crystal  space group  method  lattice constant a [Å]  lattice constant c [Å]  experiment
ordered WS0.5Se1.5  No. 156  r2SCAN+D3(BJ)  3.263  12.90  -
Ti4Nb3Al9  No. 123  DFT-r2SCAN  5.617  8.195  a = 5.607, c = 8.27 Å (X-ray diffraction)